Simulation summary

We ran rev-vdW-DF2 on SnTa2Te6 in P-1 and found that its volume is 28.8 A^3/atom. We ran PET-OMat-S (machine-learned potential) on NbMnAs in P-62m (remark: not the ground state) and found that its volume is 14.9 A^3/atom. When SrInP in P4/nmm is calculated with PET-OMat-S (machine-learned potential), the volume is 29.6 A^3/atom. When BiO4Ti in Cmcm is calculated with r²SCAN, the volume is 13.2 A^3/atom. When CoMn2Rh5Ti8 in I4/mmm is calculated with GGA-PBEsol, the volume is 13.8 A^3/atom. When Br2Cl4HfTl2 in C2/m is calculated with rMS-RPBEl (remark: doubtful: it relaxed to a cell whose proportions differ from the given one's by over 8%), the volume is 38.9 A^3/atom. We ran r²SCAN on AgAuCaGeS4 in C2 and found that its volume is 23.0 A^3/atom. When YScS3 in Cmcm is calculated with optPBE-vdW, the volume is 20.9 A^3/atom. We ran r²SCAN on Ta8V in I4/mmm and found that its volume is 17.6 A^3/atom. We ran HSE on KNa2Se4V in I-42m and found that its volume is 29.9 A^3/atom. When Li6Be3Si2Ge in Imm2 is calculated with optB88-vdW, the volume is 12.1 A^3/atom. We ran HSE on O3PbSn in R3c and found that its volume is 13.6 A^3/atom. As measured, O3PbSn (Fd-3m) has a volume of 15.39 Å³/atom (diffraction).